Calculated properties

Formula, Symmetry, Case, Theory, Remark, Result, expt.
Cs2ClBr, R-3m, "S substituting for Br, 1 in 7", PBE0, doubtful, calculated widest gap near the Fermi level 2.751 eV, -
hexagonal LiMgCo12P8, P-6m2, -, PET-OMat-S (machine-learned potential), -, shear modulus (Hill average) 98.25 GPa; Young's modulus (Hill average) 252.2 GPa; elastic constant C11 343.0 GPa; elastic constant C12 120.5 GPa; elastic constant C13 135.6 GPa; elastic constant C33 284.6 GPa, -
monoclinic ordered Ge1.5Si1.5N4, Pm, "neutral Si vacancy defect (site 2 of 3), supercell size: 28 atoms", SCAN, -, net spin moment of the cell 4 μB; largest spin moment on one atom 0.715 μB, -
rhombohedral ordered Hg0.2Zn0.8S, R3m, "(11-20) surface, slab thickness = 5.8 Å", PBEsol+D3(BJ), -, ionization energy 5.97 eV, -
tetragonal KLaFeTaO6, P4mm, "neutral O vacancy defect (site 2 of 4), supercell size: 30 atoms", DFT-PBEsol, not the ground state, mean outward shift of the defect site's first shell of neighbours -0.057 Å; largest shift of a host atom 0.402 Å, -
orthorhombic thallium(I) metavanadate, Pbcm, "(010) surface, slab thickness = 5.5 Å", PET-MAD-S 1.6 (machine-learned potential), -, surface energy 0.25 J/m2, -
rhombohedral carbon, R-3m, "2D sheet, 2 ML", rev-vdW-DF2, doubtful, work function 4.42 eV, "C (P63/mmc): work function 4.8 eV (film, 7 layers, Kelvin probe force microscopy in ultra-high vacuum)"
monoclinic Mg3STe2, C2/m, -, PET-OMat-S (machine-learned potential), -, formation energy -0.95 eV/atom, -
trigonal Zr2Pt3S3Se7, P3m1, "Se-site As (site 7 of 7), x_As = 4.76%", PBE+D3(BJ), -, density of states within about 0.4 eV of the Fermi level 0.194 states/eV per atom, -
tetragonal PdIn2, I4/mmm, -, DFT-r2SCAN, -, lattice constant a 3.681 Å; lattice constant c 8.774 Å; density 9.388 g/cm³; mean distance to the nearest neighbour 2.869 Å; shortest distance between two atoms 2.824 Å, -
hexagonal CrSn2, P6222, -, PET-OMat-S (machine-learned potential), without LO-TO splitting, highest zone-center phonon frequency 194 cm-1, -
zabuyelite (dilithium carbonate), C2/c, -, DFT-PBEsol, -, calculated band gap 5.00 eV, "optical gap 7.5 eV (roughly, between 7.1 and 7.6 eV by the onset's assumed shape, at 295 K, by reflection electron energy loss spectroscopy)"